| Formula | Symmetry | Case | Method | Remark | ΔH_f [eV per atom] | measured |
|---|---|---|---|---|---|---|
| orthorhombic Fe2Ni | Cmme, #67 | - | MACE-MPA-0 (machine-learned potential) | - | 0.01 | - |
| monoclinic Ge2ScSb3Te4Se4 | Cm, #8 | - | PET-OMAD-S (machine-learned potential) | - | -0.29 | - |
| n = 3 Ruddlesden–Popper Sr4Ti3O10 | - | - | GGA-PBE | - | -3.11 | - |
| triclinic SnGeBi2Te5 | P1, #1 | P1 order with 44% unlike pairs | GGA-PBEsol | - | -0.15 | - |
| D0a NbNi3 | - | - | PET-OMat-S (machine-learned potential) | - | -0.29 | formation enthalpy -0.3296 eV/atom (powder, calorimetry) |
| trigonal NbMoS3Se | P3m1, #156 | - | DFT-LDA | - | -1.03 | - |
| orthorhombic SiS2 | Ibam, #72 | - | PBEsol+D3 | - | -0.83 | formation enthalpy -250.6 kJ/mol (298 K) |
| hexagonal Ho2CoGa3 | P6_3/mmc, #194 | - | GGA-PBE | - | -0.53 | - |
| trigonal WMoS3Se | P3m1, #156 | - | r²SCAN | doubtful: it includes the strain energy of another functional's geometry | -0.89 | - |
| tetragonal V2Al | P4_2/mnm, #136 | - | MACE-MPA-0 (machine-learned potential) | - | -0.16 | - |
| tetragonal MgCuPBr | P4/mmm, #123 | - | DFT-LDA | - | -0.35 | - |
| hexagonal WPtS4 | P-6m2, #187 | - | optB88-vdW | doubtful: it includes the strain energy of another functional's geometry | -0.44 | - |
| monoclinic V2Sn2S7Se | Cm, #8 | spins ferromagnetic | GGA-PBE | - | -0.52 | - |
| Ga2AlNP2 | P3m1 | - | MACE-MPA-0 (machine-learned potential) | - | -0.33 | - |
| CuAlSSe | Cc | - | SCAN | doubtful: it includes the strain energy of another functional's geometry | -0.86 | - |
| trigonal TaMoSe4 | P-3m1, #164 | - | PBE+D3(BJ) | - | -0.73 | - |